Simulation summary

HSEsol predicts that tetragonal PbCu16Hg8Si7Te32 (P-42m) has an E_f of -0.22 eV per atom.
r²SCAN+rVV10 predicts that monoclinic Hg2P2Se6 (C2/m) has a magnetic moment per atom of 0.00 Bohr magnetons per atom.
DFT (LDA) predicts that rhombohedral NaSc7Zr2N10 (R3m) has a mass density of 4.83 g/cm^3, a decomposition energy ΔEd (compound minus competing phases) of 45 meV per atom and a D(EF) of 0.03 per eV per atom.
DFT-r2SCAN predicts that orthorhombic IrPt3Si2 (Pmn2_1) has a calculated Eg of 0.00 eV.
DFT-r2SCAN gives interstitial H in orthorhombic Y3Pt2Ga9 (Immm) a binding energy of a single interstitial H atom of -0.07 eV, a V(host + one H atom) − V(host) of 6.4 Å³ and a difference in total cell magnetic moment (with minus without one interstitial H atom) of 0.00 μ_B.
r²SCAN+rVV10 predicts that monoclinic indium germanate (P2_1/c) has a B0 of 137 GPa.
DFT-PBEsol predicts that cubic LuRh2Pb (Fm-3m) has a calculated Eg of 0.00 eV.
Experiment gives PbMoO4 (I41/a) a formation enthalpy of -1051.9 kJ/mol (wulfenite, 298.15 K). DFT-HSE06 predicts that wulfenite (PbMoO4) (I41/a) has an E_f of -1.78 eV per atom.
DFT-r2SCAN predicts that Zr2Co2In (P4/mbm) has a B0 of 122 GPa.
DFT-r2SCAN predicts that cubic Ti3WC4 (Pm-3m) has an atomic volume of 10.1 Å³/atom.
DFT-HSE06 gives hexagonal RbAc6P5Te2 (P6_3/mmc) an E_f of -1.68 eV per atom.
DFT-r2SCAN predicts that cubic calcium hexafluorosilicate (Pn-3) has a B0 of 17 GPa.
When CdO (halite, Fm-3m) is measured, the bulk modulus is 148 GPa (static compression). DFT-r2SCAN gives wurtzite cadmium oxide a B0 of 100 GPa.
DFT-r2SCAN predicts that trigonal Al14Si3N18 (P3m1) has an E_f of -1.49 eV per atom.
TASK gives SrLaMgTaO6 (Pc) a calculated TASK band gap indirectness (E_dir − Eg) of 0.00 eV.
Measurements on HfTe5 (Cmcm) find a volume of 32.95 Å³/atom (diffraction). r²SCAN+rVV10 predicts that orthorhombic hafnium pentatelluride (Cmcm) has an atomic volume of 33.6 Å³/atom.